How well do first-principles methods describe Cs6Bi4O9 (P-1)?

Volume. Calculations give 25.68 Å³/atom with r²SCAN. Experiment gives 24.97 Å³/atom (diffraction).